CeCu2In (Fm-3m): calculated and measured properties

Volume: measured: 19.57 Å³/atom (diffraction) | calculated: r2SCAN meta-GGA 19.16 Å³/atom; DFT (PBE) 19.3 Å³/atom; DFT (PBEsol) 18.26 Å³/atom; MACE-MPA-0 (machine-learned potential) 19.48 Å³/atom
Bulk modulus: measured: 97 GPa (295 K, powder X-ray diffraction under pressure) | calculated: DFT (PBE) 81 GPa; r2SCAN meta-GGA 79 GPa
Band gap: measured: 0 eV (cubic Heusler type, a metal, no gap) | calculated: LDA+SOC 0.00 eV; DFT (PBEsol) 0.00 eV; HSE06 hybrid DFT 0.00 eV; DFT (PBE) 0.00 eV; r2SCAN meta-GGA 0.00 eV
Lattice constant a: measured: 6.785 Å (MnCu2Al type); 6.791 Å (diffraction) | calculated: DFT (PBEsol) 6.635 Å